Simulation summary

Calculations on EuCuH3 (Pm-3m, no. 221) with r2SCAN yield a cell volume per atom of 10.0 Å³ per atom. Calculations on Ta7S12 (Pnnm, no. 58) with r²SCAN+rVV10 yield a cell volume per atom of 18.5 Å³ per atom. With r2SCAN, we obtain for GdPtSn (P-62m) a cell volume per atom of 22.0 Å³ per atom. Calculations on Bi2InTe4 (R-3m, no. 166) with r²SCAN+rVV10 yield a cell volume per atom of 33.3 Å³ per atom. With rev-vdW-DF2, we obtain for SbTe2 (P-3m1, no. 164) a cell volume per atom of 31.9 Å³ per atom. Calculations on ordered In0.5Ga0.5BO3 (R-3, no. 148) with r2SCAN yield a cell volume per atom of 9.5 Å³ per atom. With r2SCAN, we obtain for BeCdSi2As4 (I-4, no. 82) a cell volume per atom of 21.4 Å³ per atom. Calculations on lithium orthogermanate (Cmcm, no. 63) with r2SCAN yield a cell volume per atom of 9.5 Å³ per atom. When it is measured, the volume is 9.60 Å³/atom (diffraction). With r2SCAN, we obtain for Cu3Sn4 (C2/m, no. 12) a cell volume per atom of 19.7 Å³ per atom. Calculations on SrInReO6 (P-31c) with r2SCAN yield a cell volume per atom of 14.6 Å³ per atom. With r2SCAN, we obtain for PrAgGe (P6_3mc, no. 186) a cell volume per atom of 23.2 Å³ per atom. With r2SCAN, we obtain for Eu2Ge (Pnma) a cell volume per atom of 29.6 Å³ per atom. Experiment gives it a volume of 31.35 Å³/atom (diffraction). Calculations on RbLaF4 (Pnma, no. 62) with r2SCAN yield a cell volume per atom of 16.8 Å³ per atom. Experiment gives it a volume of 16.84 Å³/atom (295 K, diffraction). Calculations on Rb2KGdI6 (C2, no. 5) with r²SCAN+rVV10 yield a cell volume per atom of 48.9 Å³ per atom. Calculations on ordered GeTe0.75S0.25 (Pmn2_1, no. 31) with HSE06 yield a cell volume per atom of 26.6 Å³ per atom. Calculations on CdAl5 (P6/mmm, no. 191) with r²SCAN+rVV10 yield a cell volume per atom of 18.9 Å³ per atom.